DFT results

GGA-PBE run on Zn4TeO7 [F-43m] finished: calculated bandgap = 0.00 eV
PBE0@PBE run on MgZn3O4 [Pm] finished: calculated bandgap = 3.72 eV; vs measured: Mg0.25Zn0.75O (alloy, wurtzite, P63mc): band gap 3.8 eV (film, 300 K, optical absorption)
GGA-PBE run on Na2LiSbO4 [P-6m2], -0.5% isotropic strain within the (0001) plane finished: calculated bandgap = 0.00 eV
mBJ run on PbZrO3 [I4/m] finished: calculated bandgap = 3.52 eV
GW (G₀W₀@PBE) run on Ba2AlTaO6 [P4/mmm] finished: calculated bandgap = 2.50 eV
r2SCAN+rVV10 run on SnSi6C5Ge2 [R3m] finished: calculated bandgap = 0.00 eV
HSE run on YTaO4 [Cmmm] finished: calculated bandgap = 4.17 eV; vs measured: YTaO4 (phase not stated): optical gap 5.1 eV (undoped, absorption and luminescence spectra)
r2SCAN+rVV10 run on W3MoSe8 [P-6m2], lattice parameters set to W3MoS8 values finished: calculated bandgap = 0.79 eV
HSE run on Li2ZnSnSe4 [I-4], +2% biaxial strain in the (001) plane finished: calculated bandgap = 2.39 eV; vs measured: unstrained Li2ZnSnSe4 (monoclinic, Pc): band gap 1.87 eV
GGA-PBE run on TiV2NbO8 [Cmm2], +1.5% [001]/[100] shear strain finished: calculated bandgap = 0.00 eV
r2SCAN0 run on ScAlN2 [P4/mmm], +1% isotropic strain within the (001) plane finished: calculated bandgap = 2.93 eV
GW (G₀W₀@PBE) run on KNbSe2 [P6_3/mmc], -3% isotropic strain within the (0001) plane finished: calculated bandgap = 1.08 eV
r2SCAN+rVV10 run on t-ZrO2 finished: calculated bandgap = 4.59 eV; vs measured: band gap 5.8 eV (tetragonal)
GW (G₀W₀@PBEsol) run on PbTiO3 [R32] finished: calculated bandgap = 1.40 eV
GGA-PBE run on Ge2Au2Te5 [P-3m1], lattice parameters set to Ge2Sc2Te5 values finished: calculated bandgap = 0.00 eV
r²SCAN run on TaWIr2 [P4/mmm] finished: calculated bandgap = 0.00 eV